DFT results

| formula | space group | case | functional | remark | result | experiment |
|---|---|---|---|---|---|---|
| (110)-oriented RuPdZnPb surface | P4mm, No. 99 | 6.8 Å film | r2SCAN+SOC | - | N(E) within ~0.2 eV of E<sub>F</sub> 0.648 states/eV per atom | - |
| RuGeS | Pmn2<sub>1</sub>, No. 31 | - | r2SCAN | - | calculated VBM–CBM gap 0.78 eV | - |
| Na<sub>3</sub>LiC<sub>2</sub>O<sub>6</sub> | Cm, No. 8 | - | HSE06@PBE | - | calculated VBM–CBM gap 5.62 eV | - |
| (11-20)-oriented Y<sub>2</sub>ScInN<sub>4</sub> surface | R-3m, No. 166 | 8.3 Å film | PBEsol | doubtful: it includes the strain energy of another functional's geometry | E<sub>surf</sub> 2.37 J/m2 | - |
| CaTi4P6O24 | R-3 | neutral Ti interstitial, 35-atom cell, from the pure elements | PET-OMat-S (machine-learned potential) | - | E<sub>form</sub> -0.53 eV | - |
| Sc4O3Se2S | C2 | (100) surface, 8.8 Å film | r2SCAN+D3(BJ) | doubtful: the cells may differ in a second way, such as a distortion that only some of them made, so their differences needn't come from the stated change | VBM depth below vacuum 6.09 eV | - |
| WV<sub>6</sub>N<sub>7</sub> | R-3, No. 148 | neutral nitrogen-site vacancy (next to 6 V), 28-atom cell, from the pure elements | r2SCAN | - | E<sub>form</sub> 0.89 eV | - |
| (010)-oriented VTiO<sub>4</sub> surface | Cmmm, No. 65 | 13.0 Å film | PBEsol | - | electron work function 5.31 eV | - |
| PdNiTe<sub>4</sub> | C2/m, No. 12 | - | vdW-DF-cx | doubtful: it includes the strain energy of another functional's geometry | E<sub>form</sub> -0.19 eV per atom | - |
| Na<sub>2</sub>SnBi<sub>5</sub> | I4/mmm, No. 139 | - | r2SCAN | doubtful: the cell and its end members may not have kept one structure | ΔH<sub>mix</sub> relative to NaSn<sub>3</sub> (Pm-3m) and NaBi<sub>3</sub> (Pm-3m) 2.237 meV per atom | - |
| 1T-HfSe<sub>2</sub> | P-3m1, No. 164 | free-standing 2D crystal, 2 layers | rev-vdW-DF2 | - | electron affinity (EA) 5.24 eV | - |
| IrNiGeSi | Pmc21 | - | PET-OMat-S (machine-learned potential) | - | average volume per atom 14.0 A^3/atom | - |
| (0001)-oriented Cu<sub>2</sub>HfP<sub>2</sub> surface | P-3m1, No. 164 | 12.1 Å film | LDA | - | N(E) within ~0.2 eV of E<sub>F</sub> 0.175 states/eV per atom | - |
| PbTi3O8 | Cmmm | neutral Ti vacancy (site 1 of 2), 24-atom cell, from the pure elements | PBEsol | - | E<sub>form</sub> 15.06 eV | - |
| Cu<sub>3</sub>Se<sub>2</sub> | Cmm2, No. 35 | - | LDA | - | N(E) within ~0.4 eV of E<sub>F</sub> 0.467 states/eV per atom | - |
| GaAlSbAs | R3m, No. 160 | substitutional silicon impurity at the antimony site, 1 in 7 | r2SCAN | doubtful | substitution energy E<sub>sub</sub> 0.81 eV | - |
| CaCo<sub>2</sub>O<sub>4</sub> | Cmcm, No. 63 | substitutional hydrogen impurity at the oxygen site (next to 4 Co), 1 in 24 | LDA | - | substitution energy E<sub>sub</sub> 2.67 eV | - |
| B<sub>2</sub>SbAs | P-4m2, No. 115 | - | HSE03 | doubtful: it includes the strain energy of another functional's geometry | ΔH<sub>mix</sub> relative to BAs (F-43m) and BSb (F-43m) 64.72 meV per atom | - |
| ZrTe<sub>2</sub> | P-3m1, No. 164 | free-standing 2D crystal, 1 layer | LDA | - | N(E) within ~0.2 eV of E<sub>F</sub> 0.348 states/eV per atom | - |
| Sc<sub>2</sub>TiSiO<sub>7</sub> | Cm, No. 8 | - | LDA | - | ρ<sub>calc</sub> 3.521 g/cm^3; average distance from each atom to its closest neighbor 1.767 Å; a 6.353 Å; unit cell dimension b 8.571 Å; unit cell dimension c 4.913 Å; conventional-cell β 101.5 deg | - |
| InGaSe<sub>2</sub> | Cm, No. 8 | free-standing 2D crystal, 2 layers | PBE+D3(BJ) | - | cleavage energy 0.30 J/m2 | - |
| MgHg<sub>4</sub>Te<sub>5</sub> | I-4m2, No. 119 | substitutional antimony impurity at the tellurium site (site 2 of 3), 10% Sb | rVV10 | - | calculated HOMO-LUMO gap 0.000 eV | - |
| PtInGa | F-43m, No. 216 | - | PET-OMat-S (machine-learned potential) | - | average volume per atom 20.6 A^3/atom | - |
| (100)-oriented cristobalite-type AlPO<sub>4</sub> surface | I-4, No. 82 | 7.6 Å film | PBE0@PBE | - | VBM depth below vacuum 10.16 eV | - |
| YScInN<sub>3</sub> | Imm2, No. 44 | - | PBE | - | electron effective mass m* 0.40 m_0 | - |
| (0001)-oriented NbCo<sub>3</sub> surface | P6<sub>3</sub>/mmc, No. 194 | 6.2 Å film | PBE | - | average distance from each atom to its closest neighbor 2.495 Å; height difference between the highest and lowest nuclei in the film 4.065 Å; shortest interatomic distance d<sub>min</sub> 2.452 Å | - |
| KLaFeTaO<sub>6</sub> | P4mm, No. 99 | neutral oxygen-site vacancy (site 2 of 4), 30-atom cell | PBEsol | not the ground state | mean radial displacement of the defect's first coordination shell (positive outward) -0.057 Å; greatest distance moved by any host atom 0.402 Å | - |
| RuCu<sub>2</sub>Al<sub>6</sub> | P-3m1, No. 164 | substitutional nickel impurity at the copper site, 1 in 8 | PET-OMat-S (machine-learned potential) | - | substitution energy E<sub>sub</sub> -0.76 eV | - |
| InGaS3 | R32 | - | PBE+D3 | - | average volume per atom 20.3 A^3/atom | - |
| Bi<sub>2</sub>Te<sub>3</sub> | R-3m, No. 166 | free-standing 2D crystal, 2 layers | PBE+D3 | - | electron affinity (EA) 4.55 eV | Bi2Te3 (R-3m): electron affinity 5.2 eV |
| HfGeO4 | I-4m2 | - | PBE | - | average volume per atom 12.6 A^3/atom | HfGeO4 (I41/a): volume 10.34 Å³/atom (diffraction) |
| (0001)-oriented Li<sub>3</sub>Bi surface | P6<sub>3</sub>/mmc, No. 194 | 8.5 Å film | PBEsol | - | average distance from each atom to its closest neighbor 2.715 Å; height difference between the highest and lowest nuclei in the film 6.655 Å; shortest interatomic distance d<sub>min</sub> 2.665 Å | - |